r2SCAN+U gives FeCaSrO4 [I4mm] a total magnetic moment per atom of 0.6 μB/atom.
r²SCAN predicts that Zn3La3Ge [Imm2] has a Ge 4s orbital occupancy per atom of 1.5, a barycentre of the filled part of the Ge 4s band referenced to the Fermi energy of -8.40 eV, a Ge 4p orbital occupancy per atom of 3.4 and a barycentre of the filled part of the Ge 4p band referenced to the Fermi energy of -2.18 eV.
HSE06 gives Ca2CuAuAs2 [P-6m2] a calculated E_gap with SO coupling of 0.00 eV.
r2SCAN with spin–orbit coupling predicts that Bi2MnZr6 [P-62m] has an anisotropy constant K of 0.19 MJ/m³ and an E_MAE of 0.25 meV per magnetic atom.
r²SCAN predicts that CuNiNb [P6/mmm] has an average imaginary part of the interband relative permittivity (800–2500 nm) of 34.
r²SCAN gives Cu3Ba2O6 [P2/m] a heat of formation of -1.6 eV atom⁻¹.
r2SCAN+rVV10 gives C8H24InPSi2 [P-1] a m_e* of 0.58 m_e.
r²SCAN predicts that Co2CeAs2 [I4/mmm] has a magnetization of 0.20 T and a spin polarization at the Fermi level of -33 %. Experimentally, it has a saturation moment per atom of 0.2 μB (single crystal, 2 K, magnetization against field).
r²SCAN gives monoclinic ErP5O14 an Er 5d orbital occupancy per atom of 1.1, a centre of gravity of the occupied Er 5d states with respect to the top of the valence band of -3.75 eV, a P 3p orbital occupancy per atom of 1.1, a centre of gravity of the occupied P 3p states with respect to the top of the valence band of -5.93 eV, an O 2p orbital occupancy per atom of 4.9 and a centre of gravity of the occupied O 2p states with respect to the top of the valence band of -3.07 eV.
r²SCAN predicts that PON [Cc] has a P 3p orbital occupancy per atom of 1.3, a centre of gravity of the occupied P 3p states with respect to the top of the valence band of -7.32 eV, an O 2p orbital occupancy per atom of 4.8, a centre of gravity of the occupied O 2p states with respect to the top of the valence band of -5.14 eV, a N 2p orbital occupancy per atom of 4.4 and a centre of gravity of the occupied N 2p states with respect to the top of the valence band of -2.96 eV.
r²SCAN predicts that Au3Pt2Ba8 [C2/m] has a D(E_F) of 0.72 per eV per atom.
r2SCAN+rVV10 predicts that SrBiSb [P21/m] has a nearest-neighbour Sb–Sb distance of 2.98 angstrom, a nearest-neighbour Bi–Bi distance of 3.08 angstrom and a NN Sr–Sb separation of 3.41 angstrom.
r2SCAN+rVV10 predicts that CdRb2Cl4 [I4/mmm] has an elastic shear modulus of 9.4 GPa, an elastic modulus of 25.2 GPa, a lateral contraction ratio ν of 0.33, a crystal density of 3.28 g/cm^3, a bulk modulus −V(∂P/∂V) of 25.1 GPa and an A_U of 1.7.
r²SCAN gives Ti2Cu4Zn [Immm] an average Bader charge of Ti of 1.04 e, an average Bader charge of Cu of -0.33 e and an average Bader charge of Zn of -0.75 e.
r2SCAN+U gives double perovskite FeSr2SbO6 [P2_1/c] an O 2p orbital occupancy per atom of 5.2 and a centre of gravity of the occupied O 2p states with respect to the top of the valence band of -2.27 eV.
r²SCAN predicts that BiGeSbO6 [P-31c] has an elastic shear modulus of 74.8 GPa, an elastic modulus of 194 GPa, a lateral contraction ratio ν of 0.30, a crystal density of 7.23 g/cm^3, a bulk modulus −V(∂P/∂V) of 153 GPa and an A_U of 0.69.
r²SCAN gives NiFe2V [R-3m] an EFG V_zz (Fe) of -3.03 ×10²¹ V/m², an asymmetry parameter η of the Fe EFG tensor of 0.11, an EFG V_zz (Ni) of 1.38 ×10²¹ V/m², an asymmetry parameter η of the Ni EFG tensor of 0.33, an absolute value of eQV_zz/h at the nickel nucleus of 5.41 MHz and a highest ν_NQR(Ni) of 2.75 MHz.
r2SCAN+U gives Pu7AsBr12 [R-3] a magnetization of 0.66 T and a spin polarization at the Fermi level of 100 %.
r²SCAN predicts that HfPd6In5 [Cmmm] has an Im ε_inter at ħω = 0.5 eV of 79, an Im ε_inter at ħω = 0.75 eV of 44, an Im ε_inter at ħω = 1 eV of 36, an Im ε_inter at ħω = 1.25 eV of 23, an Im ε_inter at ħω = 1.5 eV of 22 and an Im ε_inter at ħω = 2 eV of 16.
r²SCAN predicts that Co2TbSi2 [I4/mmm] has a C_abs/V of a small sphere in water (400–700 nm) of 18 μm²/μm³ and a C_abs/V of a small sphere in water (700–1350 nm) of 7.2 μm²/μm³.
r²SCAN predicts that Al6TaTi [P4/mmm] has a nearest-neighbour Al–Al distance of 2.70 angstrom, a NN Ta–Al separation of 2.70 angstrom and a NN Ti–Al separation of 2.70 angstrom.
r2SCAN shifted to the HSE06 gap predicts that Co2ZrHfSb2 [Pm] has a calculated offset of the absorption onset above the band gap of 0.72 eV, a photon energy hν at the 10 per micron onset of direct absorption of 2.32 eV, an α_direct at λ = 589 nm of 0.14 per μm and a η_max of an ideal 0.5 μm thick solar cell (direct transitions only) of 12.1 %.
r2SCAN+U gives GaFe8Zn3O16 [Pm] a bulk modulus K of 185 GPa.
r2SCAN+U+rVV10 predicts that Cu2Br3F [C2/m] has a maximum sphere-projected spin moment of 0.61 Bohr magnetons.
r²SCAN gives Pt3MgCa2Si4 [P-4m2] (remark: metallic, and in good metals electrons carry most of the heat) a K/μ of 2.68, a longitudinal speed of sound of 4.85 km/s, a transverse sound velocity of 2.42 km/s, a mean acoustic wave velocity of 2.72 km/s, a Debye temperature of 309 K and a minimum lattice thermal conductivity of 0.79 W/m-K.
r2SCAN+rVV10 predicts that Mo2TaTe6 [C2/m] has an absolute value of eQV_zz/h at the molybdenum nucleus of 4.77 MHz and a highest ν_NQR(Mo) of 1.30 MHz.
r2SCAN+rVV10 predicts that C2H8Cl2CoN4S2 [Cc] has a mean Co Bader volume of 12.8 Å³, a mean C Bader volume of 6.2 Å³, a mean N Bader volume of 16.2 Å³, a mean H Bader volume of 3.2 Å³, a mean S Bader volume of 28.8 Å³ and a mean Cl Bader volume of 32.4 Å³.
r²SCAN predicts that YIr2Si2 [I4/mmm] has a R(450 nm) of 44 %, a R(550 nm) of 45 %, a R(633 nm) of 51 % and a R(650 nm) of 52 %.
r²SCAN gives ordered ZnGa1.75Al0.25 [P-3m1] (remark: metallic, and in good metals electrons carry most of the heat) a K/μ of 2.88, a longitudinal speed of sound of 3.95 km/s, a transverse sound velocity of 1.92 km/s, a mean acoustic wave velocity of 2.16 km/s, a Debye temperature of 251 K and a minimum lattice thermal conductivity of 0.66 W/m-K.
r2SCAN+rVV10 gives PbCsCl5 [Immm] a cell volume per atom of 31 Å3/atom.
r²SCAN predicts that Zn6Ni5 [Immm] has a NN Ni–Zn separation of 2.42 angstrom.
HSE06 gives HfCrSr2O6 [I4/m] a calculated energy gap of 1.9 eV.